DFT results

* W3Se2S3Te in Cm: r2SCAN+D3(BJ) volume 20 Å³/atom
* La2Ni2Pd4B in I4/mmm: r²SCAN volume 17 Å³/atom
* Zn4Sn3SiP8 in C2: GGA-PBEsol volume 21 Å³/atom
* Np4S3O in Pm-3m: GGA-PBEsol volume 18 Å³/atom
* Sr2RuH6 in Fm-3m: r²SCAN volume 12 Å³/atom; vs measured: volume 12.19 Å³/atom (diffraction)
* SrAg2Te2 in P-3m1: r2SCAN+rVV10 volume 29 Å³/atom
* BaEu3Ti4O10 in I4/mmm: r²SCAN volume 13 Å³/atom
* Ta3Co5 in Cmmm: r²SCAN volume 13 Å³/atom
* Pd3Ag2Sn in P2/m: r²SCAN volume 17 Å³/atom
* VGa2Al8 in P-1: PET-OMAD-S (machine-learned potential) volume 16 Å³/atom
* LaTaO4 in P2/c: HSE volume 14 Å³/atom; vs measured: LaTaO4 (Cmc21): volume 13.72 Å³/atom (diffraction)
* Ca2Cu3NiAs4 in P-4m2: r²SCAN volume 17 Å³/atom